DFT results

MoNi₆Pd (space group P4/mmm) by r2SCAN+SOC → magneto-crystalline anisotropy energy density K_MCA 0.25 MJ/m³, MCA energy 0.14 meV per magnetic atom
Ca₆Au₂NS (space group P2₁/c), Mössbauer hyperfine parameters of 197Au by r2SCAN+rVV10 → electric quadrupole splitting at the gold nucleus 1.48 mm/s, Vzz(Au) 12.3 ×10²¹ V/m², EFG asymmetry parameter η at the Au site 0.93
Tl₂Fe₂Cl₇ (space group Cm) by HSE06 → calculated bandgap energy 2.39 eV
Tl2InPaCl8 (space group P2/m) by r2SCAN+rVV10 shifted to the HSE06 gap → photon energy at which the direct absorption coefficient reaches 10 μm⁻¹ 4.38 eV
Ba₂Fe₃O₈ (space group P-1) by r2SCAN+U → net magnetic moment μ 0.00 μB per atom
Hf₄VFe₅ (space group P4/mmm) by r2SCAN+SOC → magneto-crystalline anisotropy energy density K_MCA -0.47 MJ/m³, MCA energy -0.088 meV per magnetic atom
O3-LiCrO₂ by r²SCAN → ΘCW -354 K; vs experimental value: Curie-Weiss temperature = -620 K (from the magnetic susceptibility)
Ni₄Rh₃Ir (space group C2/m) by r²SCAN → Vzz(Ir) 0.46 ×10²¹ V/m², EFG asymmetry parameter η at the Ir site 0.57, magnitude of e²qQ/h at the Ir site 9.04 MHz, frequency of the uppermost Ir NQR line 4.76 MHz
Ca₃Ge₃Mo₂O₁₂ (space group Ia-3d), temp. 300 K by r2SCAN+U → ω at 50% κph accumulation 58 cm^-1, ω at 90% κph accumulation 155 cm^-1
Mn₃Zr₃S₈ (space group R-3m) by r2SCAN+SOC → orbital moment μL of Zr for spins parallel to the c axis -0.007 μB, orbital magnetic moment of zirconium with spins along the a axis -0.010 μB
Mg₇Mn (space group P-6m2) by r2SCAN+SOC → magneto-crystalline anisotropy energy density K_MCA 0.013 MJ/m³, MCA energy 0.014 meV per magnetic atom, magnetic anisotropy field HK 0.11 T, κ (magnetic hardness) 0.44
Mg₃Au₂Ga₃ (space group Cmcm), Mössbauer hyperfine parameters of 197Au by r²SCAN → electric quadrupole splitting at the gold nucleus 1.86 mm/s, Vzz(Au) 17.2 ×10²¹ V/m², EFG asymmetry parameter η at the Au site 0.34